DFT results

Formula; Space group; Case; measured; Theory; Remark; Result
TiTaNb₂N₄; P2/m; at 2.5 GPa; -; PBE; -; V/N 10.4 Å³ per atom
Fe₂HfSi₂; Pbcm; -; -; PBE; -; magnetization M 0.23 Bohr magnetons per atom
InAlP2; P-4m2; -1% biaxial strain in the (001) plane; In0.5Al0.5P (zincblende random alloy, F-43m): smallest direct gap 2.6 eV (film, low-temperature optical absorption); GW (G0W0 from PBE); -; calculated direct band gap 2.049 eV
Fe₂RhAl; P4/mmm; -; -; LDA; -; "average DOS within approximately ±0.2 eV of the Fermi level 1.042 states/eV per atom; average Fermi velocity 2.246 10⁵ m/s; electron spin polarization in an energy window around EF 15.70 %; largest on-site spin moment 1.908 μ_B"
YScGaN₃; P3m1; -; -; PBE; -; ΔHf -1.13 eV per atom
GeSe; -; nanosheet; -; PW91; -; ionization potential (IP) 4.57 eV
ZrSnS₂Se₂; P3m1; -; -; PET-OMat-S+D3(BJ) (machine-learned potential); -; ΔHf -0.97 eV per atom
TbAg₂Ga; Fm3̄m; -; -; LAK; -; magnetization M 1.51 Bohr magnetons per atom
α-rhombohedral B; -; under uniaxial strain of +0.75% in the [11̄00] direction; -; CHGNet 0.3.0 (machine-learned potential); -; "energy relative to the unstrained structure 0.048 meV atom⁻¹; longitudinal stress in uniaxial tension (+) or compression (−) 0.235 GPa"
KYTi₂O₆; P4/mmm; at 1.5 GPa; -; PBE; doubtful; CBM effective mass 0.59 m0
TaC; P6₃/mmc; starting from the NiAs-type structure; -; revPBE; -; calculated band gap 0.00 eV
MgPb₂TeO₆; Fm3̄m; -; -; HSE06@PBE; -; calculated direct band gap 3.940 eV
ordered SnS₁.₅Se₀.₅; Imm2; under uniaxial strain of -1.2% in the [100] direction; -; r²SCAN; -; "energy relative to the unstrained structure 0.945 meV atom⁻¹; longitudinal stress in uniaxial tension (+) or compression (−) -0.982 GPa"
MgZn2S2Se; P3m1; at 1 GPa; -; PBEsol; -; calculated band gap 1.63 eV
CrFeZnTl; P4mm; -; -; SCAN; "not the ground state; doubtful: it includes the strain energy of another functional's geometry"; ΔHf 0.38 eV per atom
NiCoPt₂; Cmmm; biaxially strained by +2% in the (010) plane; -; vdW-DF-cx; -; "average DOS within approximately ±0.2 eV of the Fermi level 1.338 states/eV per atom; average Fermi velocity 2.817 10⁵ m/s; electron spin polarization in an energy window around EF -59.17 %; largest on-site spin moment 1.831 μ_B"
rock-salt CsF; Fm-3m; -; volume 27.11 Å³/atom (diffraction); MACE-MPA-0 (machine-learned potential); -; V/N 28.3 Å³ per atom
LiAgCl₂; P4/mmm; -; -; HSE06@PBE; -; calculated direct band gap 5.167 eV
Ba2ZrSnO6; Fm-3m; -; -; PBEsol; -; CBM effective mass 0.46 m0
V2GaO4; Fd-3m; +2% biaxial strain in the (110) plane; -; LDA; -; "density 5.691 g/cm^3; mean nearest-neighbour distance 1.880 Å; minimum first-shell coordination distance d_min of O 1.823 Å; distance from O to its farthest first-shell neighbor 2.031 Å; strain component in the direction normal to (110) -2.441 %"
GeBiSbSe₄; I4̄m2; -; -; PBEsol; -; "a-axis length 5.711 Å; c-axis lattice parameter 11.29 Å; density 6.486 g/cm^3; mean nearest-neighbour distance 2.803 Å"
MgZnO2; P4/mmm; +1.5% uniaxial strain along [110]; -; PBEsol; -; V/N 9.6 Å³ per atom
RuIrGeSi; P2₁; -; -; BLYP; -; ΔHf -0.19 eV per atom
ZnSCl; P2₁/m; -; -; r²SCAN+D4; -; V/N 18.8 Å³ per atom
HAlO₂; -; nanosheet, uniaxial strain εyy = +2.4%, y in-plane and ⊥ shortest lattice vector; -; PBE; -; calculated direct band gap 4.331 eV
Ga2AlAs3; Cm; -; -; PBE; -; V/N 23.8 Å³ per atom
PbO; -; sheet, +1.5% biaxial strain in its plane; -; LDA; -; CBM effective mass 0.38 m0
ordered K₀.₅Li₀.₅NbO₃; R3; -; -; PBE; -; hole conductivity effective mass (directional harmonic mean) 1.697 m0
WSi₂C₃; P3m1; -; -; SevenNet-0 (machine-learned potential); -; V/N 11.2 Å³ per atom
GeHf₅N₈; I4̄; -; -; LDA; doubtful; ΔHf -1.47 eV per atom
GeBi2Sb2Se7; P3m1; -; -; LDA (VWN); doubtful: the gap is so narrow that the bands may be crossed or inverted; calculated band gap 0.03 eV
SnS₂; -; nanosheet; -; PBE; -; calculated band gap 1.58 eV